bismuth tribromide, Ti_Bi center in a sheet, x_Ti = 12.5%
functional: DFT-PBE
E_vac − E_VBM: 5.10 eV

(101̄0) 2H-aluminium phosphide surface, 13.4 Å slab
functional: DFT-PBEsol
E_vac − E_VBM: 5.70 eV

(112̄0) N-phase sodium niobium oxide surface, 5.4 Å slab
functional: DFT (LDA)
E_vac − E_VBM: 5.94 eV

thallium gallium sulfide [P3m1], 2D form, thickness 1 layer
functional: PBE+D3(BJ)
remark: doubtful
E_vac − E_VBM: 6.54 eV

stishovite (SiO2) [P42/mnm], (110) surface, 14.8 Å film
functional: PBE+D3
E_vac − E_VBM: 7.75 eV
experimental value: SiO2 (amorphous): ionisation energy 9.4 eV

hexagonal gallium(II) sulfide, 2D form, 3-layer-thick film
functional: PBE+D3(BJ)
E_vac − E_VBM: 5.78 eV
experimental value: GaS (P63/mmc): ionisation energy 6.5 eV (ultraviolet photoemission in ultrahigh vacuum)

(110) chalcopyrite-type zinc tin antimonide surface, 8.9 Å slab
functional: revPBE+D3(BJ)
E_vac − E_VBM: 4.42 eV

GaSe, sheet
functional: PBEsol+D3(BJ)
E_vac − E_VBM: 5.72 eV

W₂S₃Se [Cm], 2D form, thickness 1 layer
functional: DFT-PBE
E_vac − E_VBM: 5.47 eV

(101̄0) wurtzite magnesium telluride surface [P6₃mc], 8.0 Å slab
functional: WC
E_vac − E_VBM: 5.86 eV

(112̄0) ZnCdS₂ surface [P3m1], 3.9 Å slab
functional: RPBE
E_vac − E_VBM: 6.15 eV

(001) B1 lithium fluoride surface, 13.7 Å slab
functional: HSE06+D3(BJ)
E_vac − E_VBM: 9.32 eV
experimental value: LiF (Fm-3m): ionisation energy 12.3 eV (approximate; called work function, vacuum level to valence band top)

(112̄0) GaAgNBr surface [R3m], 10.0 Å slab
functional: optB86b-vdW
E_vac − E_VBM: 6.35 eV

(112̄0) SnGeSSe surface [R3m], 8.0 Å slab
functional: r2SCAN+rVV10
E_vac − E_VBM: 4.94 eV

(112̄0) Si₂GeSn surface [R3m], 8.2 Å layer with hydrogen surface passivation
functional: DFT (LDA)
E_vac − E_VBM: 4.70 eV

MgCdTe2 [P3m1], (11-20) surface, 9.1 Å film
functional: HSE06@PBE
E_vac − E_VBM: 6.09 eV

(100) Cd₄MgS₄Te surface [I4̄m2], 6.4 Å slab
functional: DFT-PBE
E_vac − E_VBM: 5.12 eV

AlB₅N₆ [Cm], 2D form, 2-layer-thick film
functional: r2SCAN+rVV10
remark: doubtful
E_vac − E_VBM: 5.84 eV

cubic Ag2O [Pn-3m], (111) surface, 5.4 Å film
functional: hybrid DFT (HSE06)
E_vac − E_VBM: 5.96 eV

WMoSe4 [Pmma], sheet, 1 layer
functional: r2SCAN+D3(BJ)
E_vac − E_VBM: 5.43 eV

scotlandite (lead(II) sulfite), (010) surface plane, 8.1 Å slab
functional: DFT-PBE
E_vac − E_VBM: 6.07 eV

akimotoite (magnesium metasilicate) [R3̄], (112̄0) surface plane, 7.2 Å slab
functional: DFT-PBE
E_vac − E_VBM: 6.62 eV

mercuric sulfate [Pmn2₁], 2D form, thickness 1 layer
functional: revPBE+D3(BJ)
E_vac − E_VBM: 7.25 eV

(010) AlInPAs surface [Pm], 10.2 Å slab
functional: PBE0@PBE
E_vac − E_VBM: 5.97 eV

(112̄0) In₂PAs surface [R3m], 4.3 Å slab
functional: DFT-PBE
E_vac − E_VBM: 5.25 eV

InSbSTe₂ [R3m], 2D form, thickness 1 layer
functional: revPBE+D3
remark: doubtful
E_vac − E_VBM: 5.37 eV

diindium pentatelluride [Cmc2₁], 2D form, thickness 1 layer
functional: PBE+D3(BJ)
E_vac − E_VBM: 4.96 eV

SnGeSe₂, 2D form
functional: RPBE
remark: doubtful
E_vac − E_VBM: 4.12 eV

(112̄0) Ga₅PAs₄ surface [R3m], 7.9 Å slab
functional: DFT-PBE
E_vac − E_VBM: 5.00 eV

SnGe3 [R3m], (11-20) surface, 8.5 Å film, hydrogen-capped
functional: revPBE+D3(BJ)
E_vac − E_VBM: 4.45 eV

Ge2SeTe [Cm], (010) surface, 6.1 Å film
functional: HSE06@PBE
E_vac − E_VBM: 5.31 eV

(100) GaInS₂ surface [Pmn2₁], 7.5 Å slab
functional: WC
E_vac − E_VBM: 5.89 eV